Co₂Pt₄CuAl intermetallic in Cm, No. 8 | PET-OMat-S (machine-learned potential) | volume: 13.9 Å³ per atom
NpSeO₅ in P2₁/m, No. 11 | MACE-MPA-0+D3(BJ) (machine-learned potential) | volume: 15.3 Å³ per atom [expt.: volume 15.07 Å³/atom (296 K, diffraction)]
ordered HfS₁.₅Se₀.₅ in Pm, No. 6 | PET-OMAD-S+D3(BJ) (machine-learned potential) | volume: 20.8 Å³ per atom
sodium aluminum tin oxide (NaAlSn₂O₆) in R3, No. 146 | SevenNet-0 (machine-learned potential) | volume: 11.6 Å³ per atom